formula	space group	system	theory	remark	result	experiment
CuSe	#129	+0.8% equibiaxial strain in (001)	PBE+D3(BJ)	without LO-TO splitting	highest Γ-point phonon frequency 240 cm^-1	unstrained CuSe (hexagonal CuSe, P63/mmc): highest zone-centre phonon = 262 cm⁻¹ (powder, micro-Raman spectroscopy)
TiSrO3	#160	cell parameters taken from BaTiO3	GGA-PBEsol	without LO-TO splitting	highest Γ-point phonon frequency 544 cm^-1	unstrained TiSrO3 (cubic perovskite, Pm-3m): highest zone-centre phonon = 546 cm⁻¹ (earlier experimental reports)
sinoite (Si2N2O)	-	+0.5% equibiaxial strain in (001)	rSCAN	-	calculated energy gap 5.38 eV	-
Al3Zr10Sb3	#189	+2.4% equibiaxial strain in (0001)	LAK	-	near-Fermi-level density of states (DOS, window half-width ≈ 0.4 eV) 0.536 states/eV per atom	-
TaTiSi4	#38	+1.5% (001) biaxial strain, out-of-plane dimension fixed	MACE-MPA-0 (machine-learned potential)	-	strain-induced change in total energy 8.779 meV atom⁻¹; average in-plane normal stress (+ tensile, − compressive) 6.273 GPa	-
HgMgS2	P3m1	+2% uniaxial strain along [0001]	GGA-PBE	-	a-axis lattice constant 4.123 Å; cell length c 6.842 Å; mass density 4.764 g/cm3; mean nearest-neighbour distance 2.516 Å; smallest first-neighbour distance of magnesium 2.493 Å; d_max from Mg to its first coordination shell 2.495 Å	-
V2Cu3LiF12	#65	-	PBE+U	-	largest atomic spin magnetic moment 1.880 μ_B	-
Co3Nb3Ge2Si	#189	-	GGA-PBE	doubtful	magnetic moment 0.16 μ_B/atom	-
Sb4S3SeTe2	-	sheet, +2% uniaxial strain along a shortest lattice vector	SCAN	doubtful	electron affinity 4.67 eV	-
TaScO4	#115	external pressure of 10 GPa	HSE03	-	calculated energy gap 3.79 eV	-
ZnCdSSe	#156	ε_[0001] = -0.8%, uniaxial	GGA-PBEsol	-	a-axis lattice constant 4.026 Å; cell length c 6.675 Å; mass density 5.120 g/cm3; mean nearest-neighbour distance 2.438 Å; smallest first-neighbour distance of cadmium 2.504 Å; d_max from Cd to its first coordination shell 2.575 Å	-
NiCo2Si6	#164	external pressure of 12 GPa	r²SCAN	-	near-Fermi-level density of states (DOS, window half-width ≈ 0.2 eV) 0.198 states/eV per atom	-